Calculated properties

Ca2Nb2O7 (space group Fd-3m), -1% biaxial strain in the (110) plane by GGA-PBEsol -> volume 12.6 Å³ per atom; vs observed: unstrained Ca2Nb2O7 (Fd-3m): volume 12.56 Å³/atom (diffraction)
Nb5As6 (space group P63/mcm) by PET-OMat-S (machine-learned potential) (remark: without LO-TO splitting) -> highest zone-center phonon 258 cm⁻¹
ordered Ge0.75Si0.25 (space group P-6m2, no. 187), -1% uniaxial strain along [0001] by Tersoff (force field) -> energy relative to the unstrained cell 1.081 meV/atom, uniaxial stress, positive in tension -1.597 GPa
SrZrB4C4 (space group P4/m) by revPBE (remark: doubtful: it includes the strain energy of another functional's geometry) -> formation energy -0.29 eV per atom